DFT results

Task: estimate the PBE+U result for ScNiO3 in Pnma.
Answer: unit-cell edge length a 5.361 Å, cell parameter along the b axis 8.001 Å and length of lattice vector c 5.327 Å

Q: What does DFT (PBEsol) give for tetragonal Al3Cu3Ni2 in P4mm (at 5 GPa)?
A: The unit-cell edge length a is 3.023 Å, the length of lattice vector c is 10.38 Å, the volumetric mass density is 6.806 g/cm^3, the nearest-neighbor distance averaged over all atoms is 2.440 Å, the shortest center-to-vertex distance in the Al coordination polyhedron is 2.384 Å and the first-shell Al bond distance (max.) is 3.023 Å.

Task: estimate the DFT (PBE) result for TiBiFe2O6 in R3 (at 9 GPa).
Answer: unit-cell edge length a 5.269 Å, length of lattice vector c 13.88 Å, volumetric mass density 6.934 g/cm^3, nearest-neighbor distance averaged over all atoms 1.980 Å, shortest center-to-vertex distance in the Fe coordination polyhedron 1.951 Å and first-shell Fe bond distance (max.) 2.138 Å

Q: What does DFT (PBEsol) give for D022 titanium trialuminide?
A: The unit-cell edge length a is 3.821 Å, the length of lattice vector c is 8.552 Å, the volumetric mass density is 3.427 g/cm^3, the nearest-neighbor distance averaged over all atoms is 2.702 Å, the shortest center-to-vertex distance in the Al coordination polyhedron is 2.702 Å and the first-shell Al bond distance (max.) is 2.867 Å.
As measured, TiAl3 (I4/mmm) has a = 3.848 Å (tetragonal) and a density of 3.35 g/cm³.

Q: What does rVV10 give for tetragonal MgSn2Cd3O6 in P4mm?
A: The unit-cell edge length a is 4.148 Å, the length of lattice vector c is 11.76 Å, the volumetric mass density is 5.702 g/cm^3 and the nearest-neighbor distance averaged over all atoms is 2.228 Å.

Q: What does PBE+D3(BJ) give for hexagonal VInP2Br2 in P-6m2 (-3% uniaxial strain along [1-100])?
A: The unit-cell edge length a is 3.602 Å, the length of lattice vector c is 11.76 Å, the volumetric mass density is 4.757 g/cm^3, the nearest-neighbor distance averaged over all atoms is 2.594 Å, the shortest center-to-vertex distance in the V coordination polyhedron is 2.373 Å and the first-shell V bond distance (max.) is 2.391 Å.

Task: estimate the DFT (PBEsol) result for monoclinic BaCs in C2/m (-1% uniaxial strain along [010]).
Answer: unit-cell edge length a 9.467 Å, cell parameter along the b axis 28.08 Å, length of lattice vector c 4.594 Å, volumetric mass density 2.939 g/cm^3, nearest-neighbor distance averaged over all atoms 4.480 Å and shortest center-to-vertex distance in the Cs coordination polyhedron 4.406 Å

Q: What does r2SCAN meta-GGA give for tetragonal NbBiPb2O6 in P4/mmm (at 4 GPa)?
A: The unit-cell edge length a is 4.197 Å, the length of lattice vector c is 8.373 Å, the volumetric mass density is 9.147 g/cm^3, the nearest-neighbor distance averaged over all atoms is 2.215 Å, the shortest center-to-vertex distance in the Pb coordination polyhedron is 2.955 Å and the first-shell Pb bond distance (max.) is 2.973 Å.

Task: estimate the DFT (PBEsol) result for orthorhombic Ti2NbHfSi4 in Pmmm (-1.6% biaxial strain in the (100) plane).
Answer: unit-cell edge length a 3.684 Å, cell parameter along the b axis 4.349 Å, length of lattice vector c 7.466 Å, volumetric mass density 6.656 g/cm^3, nearest-neighbor distance averaged over all atoms 2.611 Å and shortest center-to-vertex distance in the Hf coordination polyhedron 2.670 Å

Q: What does DFT (PBEsol) give for orthorhombic Ga3As2Sb in Imm2 (-1% biaxial strain in the (100) plane)?
A: The unit-cell edge length a is 4.156 Å, the cell parameter along the b axis is 12.24 Å, the length of lattice vector c is 5.761 Å, the volumetric mass density is 5.447 g/cm^3, the nearest-neighbor distance averaged over all atoms is 2.475 Å and the shortest center-to-vertex distance in the Sb coordination polyhedron is 2.598 Å.

Task: estimate the DFT (PBE) result for tetragonal Al2Sc4GaN7 in I4mm.
Answer: unit-cell edge length a 3.129 Å, length of lattice vector c 30.18 Å, volumetric mass density 4.514 g/cm^3, nearest-neighbor distance averaged over all atoms 2.075 Å, shortest center-to-vertex distance in the N coordination polyhedron 1.963 Å and first-shell N bond distance (max.) 2.363 Å

Task: estimate the DFT (PBEsol) result for AgAuRe2O8 in I-4.
Answer: unit-cell edge length a 5.412 Å, length of lattice vector c 11.13 Å, volumetric mass density 8.201 g/cm^3 and nearest-neighbor distance averaged over all atoms 1.858 Å

Q: What does r2SCAN meta-GGA give for trigonal AlGaInAs3 in P3m1?
A: The unit-cell edge length a is 4.109 Å, the length of lattice vector c is 10.11 Å, the volumetric mass density is 4.901 g/cm^3 and the nearest-neighbor distance averaged over all atoms is 2.482 Å.

Q: What does DFT (PBE) give for SnWO5 in Pm (at 15 GPa)?
A: The unit-cell edge length a is 3.652 Å, the cell parameter along the b axis is 3.714 Å, the length of lattice vector c is 6.352 Å, the volumetric mass density is 7.375 g/cm^3, the nearest-neighbor distance averaged over all atoms is 1.888 Å and the shortest center-to-vertex distance in the O coordination polyhedron is 1.785 Å.

Task: estimate the DFT (PBE) result for rhombohedral GaCu3Ag3Sb in R3m.
Answer: unit-cell edge length a 4.467 Å, length of lattice vector c 23.30 Å, volumetric mass density 8.735 g/cm^3 and nearest-neighbor distance averaged over all atoms 2.639 Å

Q: What does DFT (PBEsol) give for monoclinic Al5Cu3Co in P2/m (at 2 GPa)?
A: The unit-cell edge length a is 4.931 Å, the cell parameter along the b axis is 4.020 Å, the length of lattice vector c is 6.760 Å, the volumetric mass density is 4.767 g/cm^3, the nearest-neighbor distance averaged over all atoms is 2.370 Å and the shortest center-to-vertex distance in the Al coordination polyhedron is 2.320 Å.

Q: What does r2SCAN meta-GGA give for cubic ReO3 in Pm-3m?
A: The unit-cell edge length a is 3.765 Å, the volumetric mass density is 7.284 g/cm^3 and the nearest-neighbor distance averaged over all atoms is 1.883 Å.
In the lab, it shows a = 3.75 Å (cubic) and a density of 7.43 g/cm³.

Task: estimate the DFT (PBE) result for tetragonal PtHgP in P4/nmm (at 1.5 GPa).
Answer: unit-cell edge length a 3.765 Å, length of lattice vector c 7.695 Å, volumetric mass density 12.99 g/cm^3, nearest-neighbor distance averaged over all atoms 2.430 Å and P-site bond distance averaged over the first neighbor shell 2.315 Å

Task: estimate the DFT (PBEsol) result for rhombohedral Cr3Mo3Si2 in R32 (+3% uniaxial strain along [0001]).
Answer: unit-cell edge length a 6.573 Å, length of lattice vector c 8.349 Å, volumetric mass density 7.972 g/cm^3, nearest-neighbor distance averaged over all atoms 2.412 Å, shortest center-to-vertex distance in the Cr coordination polyhedron 2.353 Å and first-shell Cr bond distance (max.) 2.938 Å

Q: What does r2SCAN meta-GGA give for monoclinic NbHf5C6 in C2/m?
A: The unit-cell edge length a is 16.92 Å, the cell parameter along the b axis is 3.256 Å, the length of lattice vector c is 5.639 Å, the volumetric mass density is 11.99 g/cm^3, the nearest-neighbor distance averaged over all atoms is 2.289 Å and the β angle of the conventional unit cell is 109.4 °.

Task: estimate the DFT (PBEsol) result for Cr3Si-type PtMo3 (-2.4% uniaxial strain along [111]).
Answer: unit-cell edge length a 4.953 Å, volumetric mass density 13.21 g/cm^3, nearest-neighbor distance averaged over all atoms 2.548 Å, shortest center-to-vertex distance in the Mo coordination polyhedron 2.477 Å, first-shell Mo bond distance (max.) 3.115 Å and average strain perpendicular to the loading direction 1.022 %
When unstrained PtMo3 (Pm-3n) is measured, a = 4.987 Å (diffraction).

Q: What does DFT (PBE) give for TiPtSi2 in Pmn21 (-2% biaxial strain in the (100) plane)?
A: The unit-cell edge length a is 4.138 Å, the cell parameter along the b axis is 5.544 Å, the length of lattice vector c is 5.008 Å, the volumetric mass density is 8.648 g/cm^3, the nearest-neighbor distance averaged over all atoms is 2.537 Å and the shortest center-to-vertex distance in the Ti coordination polyhedron is 2.569 Å.

Task: estimate the DFT (PBE) result for a two-dimensional (2D) nanosheet of Sn4SSe7.
Answer: unit-cell edge length a 3.849 Å, cell parameter along the b axis 13.32 Å, nearest-neighbor distance averaged over all atoms 2.707 Å and vertical height h between the lowest and highest atoms 3.275 Å

Task: estimate the PBE+U result for tetragonal VNi2P2O9 in I4cm.
Answer: unit-cell edge length a 9.081 Å and length of lattice vector c 8.780 Å